Computed values

crystal  symmetry  system  method  remark  computed band gap E$_g$ [eV]  experiment
Y$_2$PtSi  Amm2  (010) facet, 4.0 Å thick film  HSE06 hybrid DFT  -  0.4  -
Hf$_2$S$_3$Te  C2/m  isolated sheet, 4 monolayers  rev-vdW-DF2  doubtful: the gap is so narrow that the bands may be crossed or inverted  0.1  -
K2MnCl4Br2  I4/mmm  (101) surface, 22.6 Å film  r2SCAN meta-GGA  -  0.9  -
KAuCl2  P63/mmc  -  WC  -  3.7  -
AgSnSb  F$\bar{4}$3m  (110) facet, 7.1 Å thick film  LAK  doubtful: the gap is so narrow that the bands may be crossed or inverted  0.1  -
NpOI  P4/nmm  isolated sheet, 1 monolayer  rVV10  doubtful  0.0  -
AgAlS$_2$  Pna2$_1$  (100) facet, 6.6 Å thick film  HSE06 hybrid DFT  -  3.2  bulk AgAlS2 (I-42d): band gap 3.13 eV (single crystal, room-temperature gap)
LaAgAl$_4$Ge$_2$  R$\bar{3}$m  -  HISS  -  0.0  -
Zn$_4$SnPbTe$_8$  Amm2  -  r2SCAN meta-GGA  -  0.0  -
CaPb$_2$Br$_6$  C2/m  isolated sheet, 1 monolayer  HSE06 hybrid DFT  -  4.1  -
CuAgZnSiS$_2$Te$_2$  C2  -  HSE06 hybrid DFT  -  0.9  -
GeSi2  Pmna  (001) surface, 11.0 Å film, hydrogen-capped  N12  -  1.0  -
InAl$_2$B$_2$As$_5$  Cm  -  r²SCAN+SOC  -  0.5  -
PtNi3Cu2Al4  P3m1  -  DFT-LDA  -  0.0  -
MgBe$_3$Po$_4$  P$\bar{4}$3m  -  DD-r²SCANH  -  2.3  -
Ni$_2$Ge$_3$O$_8$  C2/m  (110) facet, 4.9 Å thick film  PBEsol+DMFT  -  3.7  -
Rb2Na3Br5  C2/m  (010) surface, 8.9 Å film  r2SCAN meta-GGA  -  4.2  -
SrThCl$_6$  R$\bar{3}$  (10$\bar{1}$0) facet, 9.8 Å thick film  HSE06 hybrid DFT  -  4.3  -
KNa$_2$Au$_3$As$_2$  R$\bar{3}$m  -  r²SCANh  doubtful  0.8  -
WPd$_3$  -  (100)-oriented film, ~9 Å thick ({0001} of the parent hexagonal lattice), outermost Pd replaced by Au  vdW-DF3-opt2  -  0.0  -
EuVO$_4$  -  (001)-oriented film, ~11 Å thick, outermost O replaced by Se  HSEsol  doubtful: the run may have ended in a false, metastable or unconverged electronic or spin state  0.0  -
ZrCo$_2$Al  Pm$\bar{3}$m  -  HSE12s  -  0.0  -
VAu$_3$  Pm$\bar{3}$m  -  HSE06 hybrid DFT  -  0.0  -
MgYSc$_4$  P4/mmm  (110) facet, 9.4 Å thick film  HSE03  -  0.0  -